First-principles data

AlYCO (P6_3mc) / r2SCAN with independent particles and HSE06's gap, at long wavelengths / long-wavelength birefringence in the independent-particle approximation 0.212 / independent-particle refractive index in the long-wavelength limit 2.50
BaPtGe (P213) / r2SCAN, for the best-conducting or the mean polarisation (remark: above a zero of ε1 at 0.48 eV that is too damped to count) / lowest plasmon energy for the most conductive or the average polarisation 10.69 eV
SiSe (P21/c), (100) surface / r2SCAN / E_surf 0.0 J m-2
Sr2MnRuO6 (I4/m), double counting: fixed, bands: pbesol, kelvin: 300 / PBEsol+DMFT at 300 K with a fixed double counting, paramagnetic, with an assumed rate for phonons / DMFT-calculated dc resistivity in the PM phase at 300 K 401 μΩ cm / paramagnetic-state thermoelectric power at 300 K from dynamical mean-field theory -18.6 μV K⁻¹
BeZn3Te4 (P-43m) / Boltzmann equation in the hybrid HSE06 / proportion of lattice thermal conductivity due to interband phonon tunnelling at 300 K (Boltzmann transport, HSE06) 0.93 % / ratio of κ_L along the most conductive direction to that along the least conductive at 300 K (Boltzmann transport, HSE06) 1.00 / lattice thermal conductivity along the least conductive direction at 300 K (BTE, HSE06) 15.04 W/(m·K) / mean relative phonon linewidth at 300 K (BTE, HSE06) 0.65 % / κ_l,avg (HSE06, T = 300 K) 15.04 W/(m·K)
Ga2BaB2O7 (Cmcm), (131) facet / r2SCAN / E_surf 1.0 J m-2
Al3Co4Ti (I4/mmm) / r2SCAN, from the Fermi surface / average plasma frequency 3.90 eV
Ba3Fe3NbSi2O14 (P321) / r2SCAN+U (remark: the magnetic order is undecided) / maximum local magnetic moment 3.81 Bohr magnetons / saturation magnetization 0.17 T / energy of the lowest non-ferromagnetic order relative to the ferromagnetic state -21 meV per magnetic atom; vs expt.: ordered moment = 4.04 μB (for Fe, at 1.5 K, by neutron diffraction, on a powder)
ordered WSe0.5S1.5 (P3m1), (01-13) facet / r2SCAN+rVV10 (remark: may be polar) / E_surf 1.3 J m-2
Mn4ZrSi2 (P4_2/mnm) / r2SCAN / maximum local magnetic moment 2.83 Bohr magnetons / saturation magnetization 0.00 T / absolute spin polarisation at the Fermi level 0.00 % / energy of the lowest non-ferromagnetic order relative to the ferromagnetic state -202 meV per magnetic atom
ordered Mg0.75Zn0.25Te (I-42m) / r2SCAN, of the electrons alone, at long wavelengths / n 2.355 / birefringence Δn 0.001
ordered MoTe0.5Se1.5 (P3m1) / r2SCAN+rVV10 / net magnetic moment μ 0.0 μ_B/atom